DFT results

With DFT-PBEsol, we obtain for the cadmium thallium tin antimonide CdTl2SnSb4 (space group #8) a V/N of 35.5 Å³/atom.
Calculations on NaEu2AlP2 (space group Ibam) with PBE+U yield a V/N of 26.0 Å³/atom.
With optB86b-vdW, we obtain for the lithium rhodium scandium oxide Li2RhScO4 (space group #164) a V/N of 12.2 Å³/atom.
With DFT-PBE, we obtain for the tin phosphide SnP (space group #107) (-1% (001) biaxial strain) a V/N of 22.5 Å³/atom.
Experiment gives Sn (I41/amd) a volume of 27.06 Å³/atom (298 K, diffraction). Calculations on face-centered cubic Sn with DFT-PBE yield a V/N of 28.2 Å³/atom.
With DFT-PBE, we obtain for Al2Ga2N3As (space group #156) (under uniaxial strain of +1% in the [11-20] direction) a V/N of 13.7 Å³/atom.
Calculations on PbSi3C2Ge2 (space group #25) with PET-MAD-S 1.6 (machine-learned potential) yield a V/N of 18.2 Å³/atom.
Calculations on RbCsTeI6 (space group #216) with DFT-PBEsol yield a V/N of 43.0 Å³/atom.
With MACE-MPA-0 (machine-learned potential), we obtain for Pb2ScAsO6 (space group #123) a V/N of 13.1 Å³/atom.
Calculations on the zirconium titanium oxide ZrTiO4 (space group #123) with DFT-r2SCAN yield a V/N of 10.1 Å³/atom.
With SevenNet-0 (machine-learned potential), we obtain for the barium strontium zirconium oxide BaSrZr2O6 (space group #38) (under uniaxial strain of -2.4% in the [001] direction) a V/N of 15.0 Å³/atom.
Calculations on the nickel cobalt oxide NiCoO2 (space group #166) with vdW-DF yield a V/N of 10.2 Å³/atom.